At the hybrid DFT (HSE06) level, Cr3 Sn2 V3 (space group R32, rhombohedral) (m/n superlattice, m = 1, n = 1) shows a V/N of 13.9 Å3/atom.
According to DFT (PBEsol), Cu6 Ge1 Si1 (space group Pmm2, orthorhombic) (m/n superlattice, m = 1, n = 1) has a V/N of 12.0 Å3/atom.
In experiments on SnO (P4/nmm), the volume is 17.48 Å³/atom (diffraction). According to r²SCAN+D3(BJ), α-tin monoxide has a V/N of 17.2 Å3/atom.
According to DFT (PBEsol), Ca2 Ga1 Pd2 (space group Fdd2, orthorhombic) has a V/N of 21.1 Å3/atom.
At the MACE-MPA-0 (machine-learned potential) level, Sn2 Ti3 Zr3 (space group P3̄m1, trigonal) (m/n superlattice, m = 2, n = 2) shows a V/N of 20.1 Å3/atom.
According to hybrid DFT (HSE06), Cs2LuScTe4 (space group R-3m) (2 + 2 superlattice) has a V/N of 37.3 Å3/atom.
At the DFT (LDA) level, Cr8 Ga1 In1 (space group P4/m, tetragonal) (m/n superlattice, m = 1, n = 1) (remark: not the ground state; doubtful) shows a V/N of 11.9 Å3/atom.
According to PET-MAD-S 1.6 (machine-learned potential), Ge1 In2 P4 Zn1 (space group I4̄2m, tetragonal) has a V/N of 22.8 Å3/atom.
At the DFT (r2SCAN) level, O1 Rh1 Sr1 (space group P4₂/mmc, tetragonal) shows a V/N of 18.1 Å3/atom.
According to DFT (PBEsol), Mg1 Mn1 Se2 (space group P4/mmm, tetragonal) (m/n superlattice, m = 1, n = 1) (remark: not the ground state) has a V/N of 19.4 Å3/atom.
According to DFT (LDA), Ga1 In1 P2 (space group P3m1, trigonal) (m/n superlattice, m = 1, n = 1) has a V/N of 22.3 Å3/atom.
According to DFT (r2SCAN), Bi1 Lu1 O4 (space group C2/c, monoclinic) has a V/N of 12.7 Å3/atom.
At the PET-MAD-S 1.6 (machine-learned potential) level, Ag1 Cs1 Cu1 Rb1 Te2 (space group P3m1, trigonal) (m/n superlattice, m = 1, n = 1) shows a V/N of 34.4 Å3/atom.
At the PET-OMat-S (machine-learned potential) level, Bi4 Mg1 Pb2 Zn1 (space group P4/mmm, tetragonal) (m/n superlattice, m = 1, n = 1) shows a V/N of 29.1 Å3/atom.
In the lab, Ag1 As1 Mg1 (F-43m) shows a volume of 20.25 Å³/atom (diffraction). At the DFT (PBEsol) level, Ag1 As1 Mg1 (space group P4/nmm, tetragonal) shows a V/N of 18.6 Å3/atom.
According to rev-vdW-DF2, Bi1 Sn1 Te3 (space group P2₁/m, monoclinic) has a V/N of 33.2 Å3/atom.
At the DFT (LDA) level, CrIr3 (space group Pm-3m) shows a V/N of 13.1 Å3/atom.
At the PET-MAD-S 1.6+D3(BJ) (machine-learned potential) level, Au1 Bi2 Cu1 Sr4 (space group P4/nmm, tetragonal) (m/n superlattice, m = 2, n = 2) shows a V/N of 30.8 Å3/atom.
According to PET-OMat-S (machine-learned potential), Bi1 Br2 Sb1 Sr4 (space group P2₁/m, monoclinic) (m/n superlattice, m = 2, n = 2) has a V/N of 38.4 Å3/atom.
At the MACE-MPA-0 (machine-learned potential) level, Zr2B (space group R-3m) shows a V/N of 17.1 Å3/atom.
According to MACE-MPA-0 (machine-learned potential), Co6 Ni1 Pt1 (space group P4/mmm, tetragonal) (m/n superlattice, m = 2, n = 2) has a V/N of 11.7 Å3/atom.
According to rVV10, Mo1 S2 Se1 Te1 Ti1 (space group P3m1, trigonal) (m/n superlattice, m = 1, n = 1) has a V/N of 21.6 Å3/atom.
At the PET-MAD-S 1.6 (machine-learned potential) level, Ge1 Ir2 Sn1 (space group Pmma, orthorhombic) (m/n superlattice, m = 1, n = 1) shows a V/N of 17.9 Å3/atom.
At the DFT (PBEsol) level, Zr2Al3 (space group Fdd2) shows a V/N of 18.3 Å3/atom.
At the LDA+U level, Mn1 O2 S2 Sr2 Zn1 (space group P3m1, trigonal) shows a V/N of 18.7 Å3/atom.
According to DFT (PBEsol), Au1 Ni2 Pd2 (space group Pmmn, orthorhombic) (m/n superlattice, m = 2, n = 2) has a V/N of 13.6 Å3/atom.
At the DFT (PBEsol) level, Co2 Mg1 Si2 Zn3 (space group P3m1, trigonal) shows a V/N of 13.4 Å3/atom.
According to PBEsol+D3, antifluorite dimagnesium carbide has a V/N of 13.3 Å3/atom.
At the hybrid DFT (HSE06) level, Nb6TeS (space group F4132) (2 + 2 superlattice) shows a V/N of 16.9 Å3/atom.
According to DFT (PBEsol), Ge5 Pb2 Si5 (space group P1̄, triclinic) (m/n superlattice, m = 2, n = 2) has a V/N of 24.0 Å3/atom.
At the EAM (force field) level, Ag1 Cu1 Fe2 Pd4 (space group P4/mmm, tetragonal) (m/n superlattice, m = 1, n = 1) shows a V/N of 14.0 Å3/atom.
According to DFT (PBEsol), TiHfCN (space group C2/m) has a V/N of 10.7 Å3/atom.